First-principles data

formula & space group & case & method & result & experiment \\
\hline
ScCu2 & I4/mmm & at 10 GPa & GGA-PBEsol & average volume per atom 13.5 A^3/atom & - \\
cubic BaSnO3 & Pm-3m & - & GGA-PBE & bulk modulus B$_{0}$ 133 GPa & bulk modulus = 178 GPa (cubic perovskite, powder, high-pressure x-ray diffraction) \\
FeB (iron monoboride) & Pnma & +2.4% uniaxial strain along [010] & GGA-PBEsol & magnetic moment 0.54 μB/atom & unstrained FeB (FeB type, Pnma): saturation moment per atom = 0.56 μB (bulk magnetic measurements) \\
SnCdO2 & P4mm & - & optB88-vdW & average volume per atom 17.3 A^3/atom & - \\
ordered GeS$_{0.25}$Se$_{0.75}$ & Pm & - & rev-vdW-DF2 & unit cell dimension a 8.726 angstrom; cell length b 3.840 angstrom; lattice constant c 10.90 angstrom; mass density 5.087 g/cc; mean NN distance 2.549 angstrom; cell angle beta (conventional cell) 90.07 deg & - \\
ordered Zr$_{0.25}$Ti$_{0.75}$O$_{2}$ & C222 & - & GGA-PBEsol & calculated band gap E$_{g}$ 2.23 eV & - \\
HgZnAg$_{2}$As$_{2}$S$_{6}$ & P1 & on the lattice of Ag2CdHgAs2S6 & r²SCAN & electron effective mass 0.53 m0 & - \\
ZnCd5Te6 & P31m & -1% biaxial strain in the (0001) plane & GGA-PBEsol & average volume per atom 32.7 A^3/atom & - \\